1. CoNiO$_2$ (P2/m, monoclinic): rigid-ion Morse (force field) (remark: doubtful) atomic volume 9.4 Å³ per atom
2. TiO$_2$(B), +1.5% biaxial strain in the (001) plane: PET-OMat-S (machine-learned potential) atomic volume 12.4 Å³ per atom; vs expt.: unstrained TiO2 (P42/mnm): volume 10.40 Å³/atom (diffraction)
3. SrFe$_2$Bi$_2$ (I4/mmm, tetragonal): PBEsol atomic volume 23.3 Å³ per atom
4. Cd (R$\bar{3}$m, rhombohedral): PBEsol atomic volume 21.1 Å³ per atom; vs expt.: Cd (P63/mmc): volume 21.59 Å³/atom (diffraction)
5. LaCoInGa (Cmmm): PBEsol atomic volume 20.9 Å³ per atom
6. HfWTi3C5 (R3m), +3% uniaxial strain along [0001]: PET-OMAD-S (machine-learned potential) atomic volume 10.5 Å³ per atom
7. Ta2O5 (I4/mmm): PET-OMAD-S+D3(BJ) (machine-learned potential) atomic volume 18.7 Å³ per atom; vs expt.: Ta2O5 (Pmmm): volume 12.73 Å³/atom (diffraction)
8. ordered NbAs$_{0.25}$P$_{0.75}$ (C2, monoclinic), -0.8% biaxial strain in the (001) plane: SevenNet-0 (machine-learned potential) atomic volume 16.5 Å³ per atom
9. In$_5$AlSb$_6$ (Cm, monoclinic): r²SCAN+SOC atomic volume 34.2 Å³ per atom
10. In3Al2As5 (R3m), +1% biaxial strain in the (0001) plane: PBEsol atomic volume 26.3 Å³ per atom
11. IrPt$_2$PdSi$_4$ (Pm, monoclinic): MACE-MPA-0 (machine-learned potential) atomic volume 15.0 Å³ per atom
12. TiSiO$_4$ (Cc, monoclinic): PBE atomic volume 21.3 Å³ per atom
13. MgGd$_2$Ge$_2$ (P4/mbm, tetragonal), +1.5% uniaxial strain along [001]: MACE-MPA-0 (machine-learned potential) atomic volume 23.4 Å³ per atom; vs expt.: unstrained MgGd2Ge2 (P4/mbm): volume 22.77 Å³/atom (diffraction)
14. InAl$_2$Bi$_3$ (P3m1, trigonal): PBE atomic volume 35.6 Å³ per atom
15. ordered Ge$_{0.75}$Sn$_{0.25}$Se$_{0.875}$Te$_{0.125}$ (Pm, monoclinic): PBEsol atomic volume 23.5 Å³ per atom
16. TaVN$_2$ (Amm2, orthorhombic), +0.8% biaxial strain in the (001) plane: PET-OMat-S (machine-learned potential) atomic volume 10.0 Å³ per atom